| Crystal | Space group | Case | lab value | Method | Remark | Result |
|---|---|---|---|---|---|---|
| CuAu-ordered In0.5Ga0.5P | - | - | - | PET-OMAD-S (machine-learned potential) | - | lowest optical phonon at the zone centre (negative if imaginary) 71.15 cm⁻¹ |
| rhombohedral LaCuSbCl | R3m, rhombohedral | - | - | PET-MAD-S 1.6 (machine-learned potential) | - | lowest optical phonon at the zone centre (negative if imaginary) 33.72 cm⁻¹ |
| tetragonal Pb3HfTi2O9 | P4mm, tetragonal | - | - | SevenNet-l3i5 (machine-learned potential) | doubtful: it relaxed to a cell whose proportions differ from the given one's by over 8% | lowest optical phonon at the zone centre (negative if imaginary) 20.51 cm⁻¹ |
| Pt4Ni4GeSi7 | Pm | - | - | SevenNet-0 (machine-learned potential) | - | lowest optical phonon at the zone centre (negative if imaginary) 51.15 cm⁻¹ |
| trigonal Cd4SSe2Te | P3m1, trigonal | (0001) in-plane biaxial strain of -2% | - | Stillinger-Weber (force field) | - | lowest optical phonon at the zone centre (negative if imaginary) 45.85 cm⁻¹ |
| 2H-gallium arsenide | - | +3.6% axial strain in the [11-20] direction | - | Tersoff (force field) | - | lowest optical phonon at the zone centre (negative if imaginary) 97.65 cm⁻¹ |
| cubic TiAl2 | Fm-3m, cubic | constrained to the PtAl2 lattice | - | EAM (force field) | - | lowest optical phonon at the zone centre (negative if imaginary) 274.5 cm⁻¹ |
| InGaAl2N4 | I-4 | - | - | PBEsol | - | lowest optical phonon at the zone centre (negative if imaginary) 174.9 cm⁻¹; mean electronic relative permittivity 5.685 |
| vacancy-ordered double perovskite cesium tin(IV) chloride | - | -3% (110) biaxial strain, out-of-plane dimension fixed | - | PET-OMAD-S (machine-learned potential) | - | lowest optical phonon at the zone centre (negative if imaginary) 46.59 cm⁻¹ |
| B3 aluminum phosphide | - | -1.6% axial strain in the [110] direction | unstrained AlP (F-43m): electronic permittivity 7.54; unstrained AlP (zincblende, F-43m): refractive index 3 (298 K) | PBEsol | - | lowest optical phonon at the zone centre (negative if imaginary) 436.5 cm⁻¹; mean electronic relative permittivity 8.334; long-wavelength refractive index (mean over directions) 2.887 |
| AlB2N2P | P-6m2 | - | - | PET-OMat-S+D3(BJ) (machine-learned potential) | - | lowest optical phonon at the zone centre (negative if imaginary) -538.4 cm⁻¹ |
| hexagonal silica (SiO2) | P6322, hexagonal | (0001) in-plane biaxial strain of +1.2% | - | Tersoff (force field) | - | lowest optical phonon at the zone centre (negative if imaginary) -188.6 cm⁻¹ |
| gallium(II) sulfide (GaS) | - | 2D sheet | - | PET-OMat-S+D3(BJ) (machine-learned potential) | - | lowest optical phonon at the zone centre (negative if imaginary) 68.76 cm⁻¹ |
| KCuCrN2 | P-4m2 | - | - | PET-OMat-S (machine-learned potential) | - | lowest optical phonon at the zone centre (negative if imaginary) 76.36 cm⁻¹ |
| rock-salt LaSb | Fm-3m | +1% biaxial strain in the (001) plane | - | r2SCAN | - | lowest optical phonon at the zone centre (negative if imaginary) 108.2 cm⁻¹ |
| Ti4InAlO2 | P-6m2 | - | - | MACE-MPA-0 (machine-learned potential) | - | lowest optical phonon at the zone centre (negative if imaginary) 73.24 cm⁻¹ |
| trigonal Ti2Si3C5 | P3m1, trigonal | -1% axial strain in the [0001] direction | - | PBEsol | - | lowest optical phonon at the zone centre (negative if imaginary) 91.53 cm⁻¹ |
| B2 LaHg | - | (001) in-plane biaxial strain of -1.5% | - | CHGNet 0.3.0 (machine-learned potential) | - | lowest optical phonon at the zone centre (negative if imaginary) 64.35 cm⁻¹ |
| Sn2CSi5 | Pm | - | - | GFN1-xTB (tight binding) | - | lowest optical phonon at the zone centre (negative if imaginary) 13.79 cm⁻¹ |
| rhombohedral lanthanum oxyfluoride | - | - | - | PBEsol | - | lowest optical phonon at the zone centre (negative if imaginary) 101.9 cm⁻¹; mean electronic relative permittivity 3.666; long-wavelength refractive index (mean over directions) 1.915; birefringence (extraordinary less ordinary index) -0.080 |
| tetragonal Ba3TiO5 | I4/mcm, tetragonal | - | - | SevenNet-0 (machine-learned potential) | - | lowest optical phonon at the zone centre (negative if imaginary) -75.56 cm⁻¹ |
| rhombohedral ordered AlP0.5As0.5 | R3m, rhombohedral | (11-20) in-plane biaxial strain of -3.6% | - | PBEsol | - | lowest optical phonon at the zone centre (negative if imaginary) 72.37 cm⁻¹; mean electronic relative permittivity 8.899 |
| trigonal ordered Cd0.5Zn0.5Te | P3m1, trigonal | (0001) in-plane biaxial strain of -1.6% | - | bond-order (force field) | - | lowest optical phonon at the zone centre (negative if imaginary) 61.50 cm⁻¹ |
| cubic potassium niobate (KNbO3) | Pm-3m, cubic | - | - | LDA | - | lowest optical phonon at the zone centre (negative if imaginary) -110.5 cm⁻¹ |